As measured, Mg3Sb2 (P-3m1) at ambient pressure has a = 4.57, c = 7.22 Å. As measured, Mg3Sb2 (α, P-3m1) at ambient pressure has a density of 4.088 g/cm³. Calculations on Mg3Sb2 (P-3m1) (at 3 GPa) with DFT-PBEsol yield a lattice constant a of 4.471 Å, a lattice constant c of 7.034 Å, a density of 4.315 g/cm³, a mean distance to the nearest neighbour of 2.828 Å, a shortest distance from Mg to its first shell of neighbours of 2.781 Å and a longest distance from Mg to its first shell of neighbours of 3.179 Å.

With DFT-PBEsol, we obtain for AlBN2 (R3m) a lattice constant a of 2.847 Å, a lattice constant c of 14.02 Å, a density of 3.330 g/cm³, a mean distance to the nearest neighbour of 1.642 Å, a shortest distance from B to its first shell of neighbours of 1.518 Å and a longest distance from B to its first shell of neighbours of 1.518 Å.

Measurements on KLiTe (P4/nmm) find a = 4.839 Å (Guinier X-ray powder diffraction). Calculations on KLiTe (P4/nmm) with DFT-PBEsol yield a lattice constant a of 4.767 Å, a lattice constant c of 7.630 Å, a density of 3.325 g/cm³, a mean distance to the nearest neighbour of 3.051 Å, a shortest distance from K to its first shell of neighbours of 3.496 Å and a longest distance from K to its first shell of neighbours of 3.551 Å.

Experimentally, ScNiSb (F-43m) has a = 6.065 Å (MgAgAs type (half-Heusler)). With DFT-PBEsol, we obtain for half-Heusler ScNiSb a lattice constant a of 6.036 Å, a density of 6.809 g/cm³, a mean distance to the nearest neighbour of 2.614 Å, a shortest distance from Sc to its first shell of neighbours of 2.614 Å and a longest distance from Sc to its first shell of neighbours of 2.614 Å.

Calculations on GaBPSb (P3m1) (at 1.5 GPa) with DFT-PBEsol yield a lattice constant a of 3.721 Å, a lattice constant c of 6.237 Å, a density of 5.178 g/cm³, a mean distance to the nearest neighbour of 2.138 Å, a shortest distance from P to its first shell of neighbours of 1.974 Å and a longest distance from P to its first shell of neighbours of 1.974 Å.

Calculations on TiSi2C3 (P3m1) with DFT-PBEsol yield a lattice constant a of 3.143 Å, a lattice constant c of 7.862 Å, a density of 3.457 g/cm³, a mean distance to the nearest neighbour of 1.913 Å, a shortest distance from Ti to its first shell of neighbours of 1.983 Å and a longest distance from Ti to its first shell of neighbours of 2.070 Å.

As measured, SiO2 (I-42d) has a = 5.07, c = 7.17 Å (β-cristobalite). As measured, SiO2 (amorphous, fused quartz glass) has a density of 2.2 g/cm³ (293 K). With DFT-PBEsol, we obtain for beta-cristobalite SiO2 (I-42d) a lattice constant a of 5.002 Å, a lattice constant c of 7.352 Å, a density of 2.169 g/cm³, a mean distance to the nearest neighbour of 1.621 Å, a shortest distance from Si to its first shell of neighbours of 1.621 Å and a longest distance from Si to its first shell of neighbours of 1.621 Å.

Measurements on GaN (P63mc) at ambient pressure find a density of 6.095 g/cm³. Measurements on GaN (hexagonal, P63mc) at ambient pressure find a = 3.19, c = 5.18 Å. Calculations on GaN (at 3 GPa) with DFT-PBEsol yield a lattice constant a of 3.167 Å, a lattice constant c of 5.160 Å, a density of 6.206 g/cm³, a mean distance to the nearest neighbour of 1.936 Å, a shortest distance from N to its first shell of neighbours of 1.936 Å and a longest distance from N to its first shell of neighbours of 1.943 Å.

Measurements on unstrained GeTe (R3m) find a = 4.173, c = 10.691 Å (300 K, diffraction) and a density of 6.14 g/cm³. With DFT-r2SCAN, we obtain for alpha-GeTe (R3m) (-3% uniaxial strain along [1-100]) a lattice constant a of 4.102 Å, a lattice constant c of 11.20 Å, a density of 5.998 g/cm³, a mean distance to the nearest neighbour of 2.771 Å, a shortest distance from Ge to its first shell of neighbours of 2.771 Å and a longest distance from Ge to its first shell of neighbours of 3.321 Å.

Experimentally, Ti2InC (211 MAX phase, hexagonal, P63/mmc) at ambient pressure has a = 3.133, c = 14.1 Å (powder, 300 K, synchrotron XRD). Experimentally, Ti2InC (P63/mmc) at ambient pressure has a density of 6.2 g/cm³ (theoretical density from lattice parameters). With DFT-PBEsol, we obtain for Ti2InC MAX phase (at 2.5 GPa) a lattice constant a of 3.091 Å, a lattice constant c of 13.94 Å, a density of 6.409 g/cm³, a mean distance to the nearest neighbour of 2.318 Å, a shortest distance from In to its first shell of neighbours of 2.975 Å and a longest distance from In to its first shell of neighbours of 3.091 Å.

In experiments on NbC (Fm-3m) at ambient pressure, the density is 7780 kg/m³, or 7.78 g/cm³ (298 K). In experiments on NbC (face centered cubic, Fm-3m) at ambient pressure, a = 4.47 Å. Calculations on rock-salt NbC (at 5 GPa) with DFT-PBEsol yield a lattice constant a of 4.426 Å, a density of 8.039 g/cm³, a mean distance to the nearest neighbour of 2.213 Å, a shortest distance from C to its first shell of neighbours of 2.213 Å, a longest distance from C to its first shell of neighbours of 2.213 Å and a change in volume of -1.498 %.

As measured, BaRu2As2 (I4/mmm) has a = 4.152, c = 12.25 Å (ThCr2Si2-type tetragonal, 300 K, powder XRD). Calculations on ThCr2Si2-type BaRu2As2 with DFT-r2SCAN yield a lattice constant a of 4.164 Å, a lattice constant c of 12.40 Å, a density of 7.556 g/cm³ and a mean distance to the nearest neighbour of 2.632 Å.

Calculations on Ga2AlNAs2 (I-4m2) (+2% biaxial strain in the (001) plane) with DFT-PBEsol yield a lattice constant a of 3.819 Å, a lattice constant c of 15.42 Å, a density of 4.878 g/cm³, a mean distance to the nearest neighbour of 2.263 Å, a shortest distance from Al to its first shell of neighbours of 2.411 Å and a longest distance from Al to its first shell of neighbours of 2.411 Å.

With DFT-PBEsol, we obtain for InGaN2 (P-4m2) (-2% biaxial strain in the (110) plane) a lattice constant a of 3.346 Å, a lattice constant c of 4.690 Å, a density of 6.729 g/cm³, a mean distance to the nearest neighbour of 2.005 Å, a shortest distance from Ga to its first shell of neighbours of 1.964 Å and a longest distance from Ga to its first shell of neighbours of 1.964 Å.

Experiment gives unstrained SrMg2N2 (P-3m1) a = 3.622, c = 6.359 Å. With DFT-PBEsol, we obtain for SrMg2N2 (P-3m1) (+0.8% uniaxial strain along [11-20]) a lattice constant a of 3.609 Å, a lattice constant c of 6.315 Å, a density of 3.810 g/cm³, a mean distance to the nearest neighbour of 2.270 Å, a shortest distance from Mg to its first shell of neighbours of 2.158 Å and a longest distance from Mg to its first shell of neighbours of 2.232 Å.

Experimentally, Nb (Im-3m) has a = 3.302 Å and a density of 8.57 g/cm³ (cubic, 298 K). With DFT-PBEsol, we obtain for Nb a lattice constant a of 3.270 Å, a density of 8.827 g/cm³, a mean distance to the nearest neighbour of 2.832 Å and a mean distance from Nb to its 8 nearest neighbours of 2.832 Å.

As measured, GaSb (F-43m) has a = 6.095 Å (zincblende, 77 K) and a density of 5.619 g/cm³ (sphalerite). Calculations on GaSb with DFT-PBEsol yield a lattice constant a of 6.112 Å, a density of 5.570 g/cm³, a mean distance to the nearest neighbour of 2.647 Å, a shortest distance from Sb to its first shell of neighbours of 2.647 Å and a longest distance from Sb to its first shell of neighbours of 2.647 Å.

Measurements on KTaO3 (cubic perovskite, Pm-3m) at ambient pressure find a = 3.988 Å (X-ray diffraction) and a density of 7.022 g/cm³ (calculated from crystal structure). With DFT-PBEsol, we obtain for KTaO3 (Pm-3m) (at 5 GPa) a lattice constant a of 3.959 Å, a density of 7.171 g/cm³, a mean distance to the nearest neighbour of 2.144 Å, a shortest distance from Ta to its first shell of neighbours of 1.980 Å, a longest distance from Ta to its first shell of neighbours of 1.980 Å and a change in volume of -2.299 %.

Calculations on BaBi3 (Pm-3m) with DFT-PBEsol yield a lattice constant a of 5.058 Å, a density of 9.807 g/cm³ and a mean distance to the nearest neighbour of 3.577 Å.

Calculations on Ga2SeS (R3m) with rev-vdW-DF2 yield a lattice constant a of 3.698 Å, a lattice constant c of 23.57 Å, a density of 4.469 g/cm³ and a mean distance to the nearest neighbour of 2.417 Å.

In the lab, unstrained InP (F-43m) shows a = 5.868 Å (300 K). In the lab, unstrained InP (cubic, F-43m) shows a density of 4.79 g/cm³. Calculations on InP (-2% uniaxial strain along [111]) with DFT-PBEsol yield a lattice constant a of 5.854 Å, a density of 4.829 g/cm³, a mean distance to the nearest neighbour of 2.523 Å, a shortest distance from P to its first shell of neighbours of 2.523 Å, a longest distance from P to its first shell of neighbours of 2.539 Å and a mean transverse strain of 0.487 %.

Calculations on ScAlN2 (P-4m2) (-2.4% biaxial strain in the (001) plane) with DFT-PBEsol yield a lattice constant a of 3.173 Å, a lattice constant c of 4.774 Å, a density of 3.453 g/cm³, a mean distance to the nearest neighbour of 1.953 Å, a shortest distance from Sc to its first shell of neighbours of 2.057 Å and a longest distance from Sc to its first shell of neighbours of 2.057 Å.

In experiments on PdTe2 (Cd(OH)2 (C6) type, P-3m1) at ambient pressure, a = 4.035, c = 5.129 Å (single crystal, X-ray diffraction) and the density is 8.3 g/cm³ (single crystal, X-ray density). With DFT-PBEsol, we obtain for 1T-PdTe2 (at 2 GPa) a lattice constant a of 4.014 Å, a lattice constant c of 4.998 Å, a density of 8.610 g/cm³, a mean distance to the nearest neighbour of 2.685 Å, a shortest distance from Pd to its first shell of neighbours of 2.685 Å and a longest distance from Pd to its first shell of neighbours of 2.685 Å.

With DFT-PBEsol, we obtain for KZnSb (P-6m2) (+3% biaxial strain in the (0001) plane) a lattice constant a of 4.622 Å, a lattice constant c of 5.261 Å, a density of 3.859 g/cm³, a mean distance to the nearest neighbour of 3.028 Å, a shortest distance from Sb to its first shell of neighbours of 2.669 Å and a longest distance from Sb to its first shell of neighbours of 2.669 Å.